Computed values

Calculations on Ta4VW in C2/m (+0.75% shear strain between [010] and [001]) with vdW-DF2 yield an average DOS within approximately ±0.2 eV of the Fermi level of 1.252 states/eV per atom.
Calculations on tetragonal barium cobalt sodium nitride (Ba2CoNaN) in P4/mmm with BEEF-vdW yield an average DOS within approximately ±0.2 eV of the Fermi level of 0.573 states/eV per atom, a G_VRH of 21.25 GPa, an aggregate Young's modulus Y (VRH) of 54.00 GPa, a C11 of 70.74 GPa, a C12 of 7.41 GPa and a C13 of 16.13 GPa.
With WC, we obtain for hcp Zn in P63/mmc an average DOS within approximately ±0.2 eV of the Fermi level of 0.182 states/eV per atom and a Fermi velocity averaged over the Fermi surface of 14.59 10⁵ m/s.
With r2SCAN+rVV10, we obtain for trigonal gold selenide (Au2Se) in P-3m1 an average DOS within approximately ±0.2 eV of the Fermi level of 0.515 states/eV per atom and a Fermi velocity averaged over the Fermi surface of 8.688 10⁵ m/s.
With GW (G0W0@PBEsol), we obtain for AlB2 in P6/mmm (+2% uniaxial strain along [1-100], other dimensions held) an average DOS within approximately ±0.2 eV of the Fermi level of 0.117 states/eV per atom.
Calculations on cubic Ru-Fe-Al compound Ru2FeAl in Fm-3m with HSE06 hybrid DFT (remark: not the ground state) yield an average DOS within approximately ±0.2 eV of the Fermi level of 0.545 states/eV per atom, a spin polarization P close to the Fermi level of 69.07 % and a maximum local spin moment of 3.393 μB.
Calculations on hexagonal Sr-Pd-Cu compound SrPdCu4 in P-6m2 with HSE12s yield an average DOS within approximately ±0.2 eV of the Fermi level of 0.234 states/eV per atom.
Calculations on Mn2AlB2 MAB phase in Cmmm (-1.2% biaxial strain in the (001) plane) with HSE06 hybrid DFT (remark: doubtful: the run may have ended in a false, metastable or unconverged electronic or spin state) yield an average DOS within approximately ±0.2 eV of the Fermi level of 0.101 states/eV per atom, a spin polarization P close to the Fermi level of 99.57 %, a maximum local spin moment of 0.617 μB, a ΔE vs. the undeformed cell of 5.126 meV per atom and a mean in-plane stress σ∥ (positive = tensile) of -7.950 GPa. Experiment gives unstrained Mn2AlB2 (Cmmm) an ordered moment of 0.71 μB (for Mn, 1.6 K, neutron powder diffraction).
Calculations on monoclinic La-Hg-Sn compound La3Hg2Sn4 in C2/m with HSE06 hybrid DFT yield an average DOS within approximately ±0.2 eV of the Fermi level of 0.315 states/eV per atom.
Calculations on Co6BGe2 in P-62m with PBEsol+SOC yield an average DOS within approximately ±0.2 eV of the Fermi level of 1.098 states/eV per atom, a maximum local spin moment of 1.003 μB and a maximum magnitude of the site-projected orbital moment of 0.046 μB.
With LDA (VWN), we obtain for tetragonal Pd-Ni-In compound PdNi2In in P4/mmm an average DOS within approximately ±0.2 eV of the Fermi level of 1.171 states/eV per atom, a Fermi velocity averaged over the Fermi surface of 2.345 10⁵ m/s, a spin polarization P close to the Fermi level of -23.58 % and a maximum local spin moment of 0.182 μB.
With r2SCAN meta-GGA, we obtain for monoclinic Co-Pt compound Co2Pt in Cm an average DOS within approximately ±0.2 eV of the Fermi level of 0.773 states/eV per atom, a spin polarization P close to the Fermi level of -64.51 % and a maximum local spin moment of 2.010 μB.
Calculations on orthorhombic La-Zn-Ga compound LaZnGa in Imm2 with rMS-RPBEl yield an average DOS within approximately ±0.2 eV of the Fermi level of 0.543 states/eV per atom.
Calculations on rhombohedral samarium gold oxide (SmAuO2) in R-3m with DFT (PBEsol) yield an average DOS within approximately ±0.2 eV of the Fermi level of 1.288 states/eV per atom, a Fermi velocity averaged over the Fermi surface of 0.686 10⁵ m/s, a spin polarization P close to the Fermi level of 100 % and a maximum local spin moment of 5.044 μB.
With DFT-LDA, we obtain for trigonal GaB3N3As in P3m1 an average DOS within approximately ±0.2 eV of the Fermi level of 0.111 states/eV per atom.
With r2SCAN+SOC, we obtain for Au4Ag4Pb in I4/mmm an average DOS within approximately ±0.2 eV of the Fermi level of 0.284 states/eV per atom.
Calculations on cubic Mn-Co compound MnCo in Pm-3m with PBEsol+SOC yield an average DOS within approximately ±0.2 eV of the Fermi level of 0.897 states/eV per atom, a maximum local spin moment of 2.730 μB and a maximum magnitude of the site-projected orbital moment of 0.041 μB.
With DFT-LDA, we obtain for tetragonal V-Ir-Zn compound V2Ir3Zn in P4/mmm (at 4.5 GPa) an average DOS within approximately ±0.2 eV of the Fermi level of 0.887 states/eV per atom.
Calculations on Zr4MoN4 in I4/m (+1.5% biaxial strain in the (001) plane, other dimensions held) with MS-PBEl yield an average DOS within approximately ±0.2 eV of the Fermi level of 0.269 states/eV per atom, a ΔE vs. the undeformed cell of 9.636 meV per atom and a mean in-plane stress σ∥ (positive = tensile) of 8.252 GPa.
Calculations on Fe4Ni5 in I4/mmm with WC yield an average DOS within approximately ±0.2 eV of the Fermi level of 1.043 states/eV per atom, a spin polarization P close to the Fermi level of -70.76 % and a maximum local spin moment of 2.701 μB.
Calculations on tetragonal Pd-Cu compound Pd4Cu in I4/m with DFT (PBEsol) yield an average DOS within approximately ±0.2 eV of the Fermi level of 1.636 states/eV per atom.
Calculations on cubic Pt-Al compound Pt7Al in Fm-3m (at 2 GPa) with DFT-LDA (remark: doubtful) yield an average DOS within approximately ±0.2 eV of the Fermi level of 1.034 states/eV per atom.
Calculations on ε-Fe with GW (G0W0@PBEsol) yield an average DOS within approximately ±0.2 eV of the Fermi level of 1.193 states/eV per atom and a Fermi velocity averaged over the Fermi surface of 3.446 10⁵ m/s.
Calculations on monoclinic Al2Ga2N3As in Cm with DFT (PBEsol) yield an average DOS within approximately ±0.2 eV of the Fermi level of 0.086 states/eV per atom.